{"formula": "SrErAuSe3", "sg": "Cmcm, no. 63", "xc": "r²SCAN+rVV10", "volume per atom [Å³ per atom]": 25}
{"formula": "La2Sc2O", "sg": "P4/mmm, no. 123", "xc": "r2SCAN", "volume per atom [Å³ per atom]": 24}
{"formula": "Rb2Ga2Sb2O7", "sg": "P-3m1, no. 164", "xc": "r2SCAN", "volume per atom [Å³ per atom]": 19}
{"formula": "La2ZrO5", "sg": "C2/c, no. 15", "xc": "r2SCAN", "volume per atom [Å³ per atom]": 15}
{"formula": "LiMnPO4", "sg": "Pnma, no. 62", "xc": "r²SCAN+U", "volume per atom [Å³ per atom]": 11, "experiment": "volume 10.81 Å³/atom (diffraction)"}
{"formula": "HgH10C6O2", "sg": "P2_1/c, no. 14", "xc": "r²SCAN+rVV10", "volume per atom [Å³ per atom]": 9, "experiment": "volume 10.07 Å³/atom (173 K, diffraction)"}
{"formula": "As2TeSe2", "sg": "C2/m, no. 12", "xc": "r2SCAN", "volume per atom [Å³ per atom]": 28}
{"formula": "BeZnGe2As4", "sg": "I-4", "xc": "r2SCAN", "volume per atom [Å³ per atom]": 21}